| formula | symmetry | case | theory | remark | result | observed |
|---|---|---|---|---|---|---|
| cotunnite HfO$_2$ | Pnma | under uniaxial strain of +2% in the [010] direction | PET-MAD-S 1.6 (machine-learned potential) | - | volume 10 Å³ per atom | unstrained HfO2 (P21/c): volume 11.53 Å³/atom (diffraction) |
| AlSbSe | P2$_1$/m | - | TM | - | mean electron mass 0.61 electron masses | - |
| TaPt$_4$S$_6$Se$_4$ | P3m1 | - | r²SCAN+rVV10 | - | volume 20 Å³ per atom | - |
| Mo3IrN | Pm-3m | on the lattice of Cr3IrN | PET-OMat-S (machine-learned potential) | - | shear modulus (Hill average) 279.5 GPa; Young's modulus (Hill average) 738.6 GPa; elastic constant C11 1206 GPa; elastic constant C12 430.5 GPa; elastic constant C44 224.0 GPa; Poisson's ratio (Hill average) 0.321 | - |
| AgCuS$_2$ | P2$_1$/c | - | r2SCAN | - | density of states within about 0.2 eV of the Fermi level 0.365 states/eV per atom | - |
| UAs | P6$_3$/mmc | initially NiAs-type | r2SCAN | doubtful: the cell isn't fully relaxed | volume 26 Å³ per atom | UAs (Fm-3m): volume 23.96 Å³/atom (diffraction) |
| BaSrMgS$_2$I$_2$ | Cmcm | - | PET-OMat-S (machine-learned potential) | - | bulk modulus 29 GPa | - |
| Zr$_3$S$_3$Se$_2$Te | P3m1 | (0001) in-plane biaxial strain of +1.6% | r²SCAN+D3(BJ) | - | strain normal to the (0001) plane -0.838 % | - |
| TiFe$_2$Cd | P4/mmm | - | r²SCAN+rVV10 | doubtful | volume 15 Å³ per atom | - |
| IrCo | Pm$\bar{3}$m | cell parameters taken from IrAl | PBEsol | - | density of states within about 0.2 eV of the Fermi level 2.120 states/eV per atom; mean Fermi velocity 2.619 10⁵ m/s; spin polarisation near the Fermi level -22.58 %; elastic constant C11 64.83 GPa; elastic constant C12 215.3 GPa; elastic constant C44 139.3 GPa | - |
| Fe$_2$AlB$_2$ | Cmmm | under uniaxial strain of +1.2% in the [100] direction | PBEsol | - | theoretical band gap 0.0 eV | unstrained Fe2AlB2 (Cmmm): band gap 0 eV (metallic, no gap) |
| NaBrF$_2$ | R$\bar{3}$m | at 15 GPa | GLLB-SC | doubtful: the differences between the cells may be largely numerical noise or rounding | mean electron mass 0.89 electron masses | - |